Calculated properties

| Formula | Space group | Case | Method | Remark | Bulk modulus K [GPa] | measured |
|---|---|---|---|---|---|---|
| MoWP3N | No. 8 | - | PET-MAD-S 1.6 (machine-learned potential) | - | 161 | - |
| ReMo3S8 | No. 187 | - | PBE+D3(BJ) | - | 56 | - |
| cubic MnFe | Pm-3m, no. 221 | - | GGA-PBEsol | - | 258 | - |
| tetragonal Ag$_{6}$InSi | P4/mmm, no. 123 | - | PET-OMAD-S (machine-learned potential) | - | 104 | - |
| monoclinic Cd$_{6}$SSe$_{2}$Te$_{3}$ | Cm, no. 8 | - | PET-OMAD-S (machine-learned potential) | - | 46 | - |
| SC16 AlAs | - | - | GGA-PBEsol | - | 72 | AlAs (cubic, F-43m): bulk modulus = 78 GPa |
| monoclinic Nb$_{12}$Pt$_{2}$AgAl | P2/m, no. 10 | - | MACE-MPA-0 (machine-learned potential) | - | 171 | - |
| rhombohedral MgCd$_{2}$CoO$_{4}$ | R3m, no. 160 | - | CHGNet 0.3.0 (machine-learned potential) | not the ground state | 88 | - |
| W2TeO9 | Cmmm | - | PET-OMat-S (machine-learned potential) | - | 201 | - |
| alpha-Zr | - | - | r²SCAN | - | 95 | bulk modulus = 89.2 GPa |
| Heusler MnCo2Si | Fm-3m | - | LDA | - | 262 | - |
| tetragonal Al$_{4}$PAs$_{3}$ | P-4m2, no. 115 | - | PET-MAD-S 1.6 (machine-learned potential) | - | 70 | - |
| cubic ScAuGe | F-43m, no. 216 | - | GGA-PBE | - | 96 | - |
| cubic In$_{4}$PN$_{3}$ | P-43m, no. 215 | - | LDA | - | 112 | - |
| wurtzite CdS | P6$_{3}$mc, no. 186 | - | GGA-PBE | - | 54 | bulk modulus = 62.6 GPa (wurtzite) |
| Mg3Zn2O5 | R-3m | - | MACE-MPA-0+D3(BJ) (machine-learned potential) | - | 169 | - |
| hexagonal NbWS$_{4}$ | P-6m2, no. 187 | - | rVV10 | - | 57 | - |
| rhombohedral WCo$_{3}$GeSi$_{3}$ | R3, no. 146 | - | MACE-MPA-0 (machine-learned potential) | - | 202 | - |
| hexagonal SiPd | P6$_{3}$/mmc, no. 194 | - | GGA-PBEsol | - | 166 | - |
| rutile MnF2 | P42/mnm | - | r²SCAN | - | 101 | bulk modulus = 86 GPa |
| orthorhombic CaSnTi$_{2}$O$_{6}$ | Amm2, no. 38 | - | MACE-MPA-0 (machine-learned potential) | - | 77 | - |
| Pd | - | - | r²SCAN | - | 184 | bulk modulus = 180.8 GPa (298 K, isothermal) |
| monoclinic Zr$_{4}$W$_{3}$N$_{7}$ | C2/m, no. 12 | - | PET-MAD-S 1.6 (machine-learned potential) | - | 205 | - |
| hexagonal InP | P6$_{3}$mc, no. 186 | keeping the InAs lattice | GGA-PBEsol | - | 39 | unstrained InP (F-43m): bulk modulus = 71.1 GPa |